In3Al2BN6 in #157, -0.5% uniaxial strain along [0001]; PBE (remark: without LO-TO splitting); top zone-centre optical mode: 905 cm⁻¹
Li2O in Pn-3m; PBEsol (remark: doubtful: the cell is unstable against strain in DFT); stiffness matrix element C11: 49.32 GPa; stiffness matrix element C12: 54.38 GPa; stiffness matrix element C44: 33.77 GPa
Zr2SiN4 in I-42d; WC (remark: doubtful: it includes the strain energy of another functional's geometry); formation energy per atom: -1.6 eV per atom
ZnGa2Se4 in #40, -1% biaxial strain in the (001) plane; HSE06@PBE; theoretical minimum direct band gap: 1.761 eV [observed: unstrained ZnGa2Se4 (defective stannite, I-42m): band gap 2.44 eV (single crystal, 0 K, temperature-dependent optical absorption)]
CuAlI3Br in #8, at 0.5 GPa; PBE+D3(BJ); average electron effective mass: 0.60 mₑ
ordered AlP0.375As0.625 in #3, on the lattice of Ga8P3As5; LAK; average electron effective mass: 0.33 mₑ
ordered Ga0.125Al0.875P in #6, +2% uniaxial strain along [010], other dimensions held; HSE06; theoretical energy gap: 2.4 eV
Cu4Ga2O7 in #194; SevenNet-l3i5 (machine-learned potential); formation energy per atom: -0.9 eV per atom
InAg7O4 in #166; MACE-MPA-0 (machine-learned potential) (remark: doubtful: it relaxed to a cell whose proportions differ from the given one's by over 8%); VRH shear modulus G: 0.99 GPa; Hill-averaged Young's modulus: 2.95 GPa; stiffness matrix element C11: 41.98 GPa; stiffness matrix element C12: 40.00 GPa; stiffness matrix element C13: 48.80 GPa; stiffness matrix element C33: 61.36 GPa
InGaN2 in P-4m2, -2% biaxial strain in the (001) plane; GFN1-xTB (tight binding); lowest zone-centre optic mode frequency (negative when imaginary): 102.3 cm⁻¹
B2 RuAl in #221, at 3 GPa; r2SCAN; density of states within about 0.2 eV of the Fermi energy: 0.743 states/eV per atom; average band velocity magnitude at E_F: 5.904 10⁵ m/s; melting temperature T_m: 2769 K [observed: RuAl (Pm-3m) at ambient pressure: melting point 2306 K]
ordered PtSi0.25Ge0.75 in #107; LDA; density of states within about 0.2 eV of the Fermi energy: 0.169 states/eV per atom
Hf2SiN4 in #9; PBE; volume: 12 A^3/atom
zinc-blende AlAs in F-43m, +0.8% biaxial strain in the (110) plane; GW (G0W0 from PBEsol); theoretical energy gap: 1.9 eV [observed: unstrained AlAs (zincblende, F-43m): band gap 2.15 eV (298 K)]
NiBrI, 2D sheet, on the lattice of NiClI; WC (remark: doubtful); electron affinity χ: 4.7 eV
Pd3Ir2NiSi3 in #6; WC; theoretical energy gap: 0.0 eV
Al3P2As in #156, +1.5% biaxial strain in the (10-10) plane; PBEsol; lowest zone-centre optic mode frequency (negative when imaginary): 75.74 cm⁻¹
SiSn in P63mc; PBE (remark: doubtful: the gap is so narrow that the bands may be crossed or inverted); theoretical energy gap: 0.1 eV
tetragonal rutile VO2, at 2.5 GPa; LDA; theoretical energy gap: 0.0 eV [observed: VO2 (monoclinic) at ambient pressure: band gap 0.6 eV (semiconducting phase, approximate value)]
ordered Ge0.5Si0.5C in #160; MS2; theoretical minimum direct band gap: 2.249 eV
AuSi2N3 in #36; r2SCAN; unit cell dimension a: 9.546 Å; unit-cell edge length b: 5.579 Å; c-axis lattice parameter: 5.007 Å; theoretical density: 7.352 g/cc; mean nearest-neighbor separation: 1.812 Å; min. Si–1NN distance: 1.745 Å
HfSnO4 in #115, at 10 GPa; HSE06; theoretical energy gap: 3.6 eV
PbSnS3 in #160; LDA; lowest zone-centre optic mode frequency (negative when imaginary): 42.74 cm⁻¹
ordered GaP0.25As0.25Sb0.5 in #1, Cm order with 54% unlike pairs; SevenNet-l3i5 (machine-learned potential); energy measured from that of the Cm ordering with an unlike-pair fraction of 46%: -10.17 meV/atom
HfSSe in P3m1, -1% uniaxial strain along [11-20]; PBE+D3(BJ) (remark: without LO-TO splitting); top zone-centre optical mode: 307 cm⁻¹
ordered Mg0.5Zn0.5S0.5Se0.5 in #156; MACE-MPA-0 (machine-learned potential); volume: 24 A^3/atom
B2 ScAg in Pm-3m; r2SCAN; stiffness matrix element C44: 48.33 GPa; Poisson's ratio (Voigt–Reuss–Hill average): 0.338; longitudinal sound velocity v_l (polycrystalline): 4.571 km s⁻¹; polycrystalline shear wave velocity: 2.264 km s⁻¹; Debye temperature (elastic): 279.0 K
LiAlC in #194; PBE (remark: without LO-TO splitting); top zone-centre optical mode: 739 cm⁻¹
2H-SiC in #186, started as wurtzite; PBE; energy per atom referenced to the R3m structure: 2.74 meV/atom
GeSSe, 2D sheet; vdW-DF2; theoretical energy gap: 0.0 eV
In4As2NSb in #6; PBEsol; density of states within about 0.2 eV of the Fermi energy: 0.124 states/eV per atom
BeZn2 in #38, +0.5% biaxial strain in the (100) plane; MACE-MPA-0 (machine-learned potential); volume: 12 A^3/atom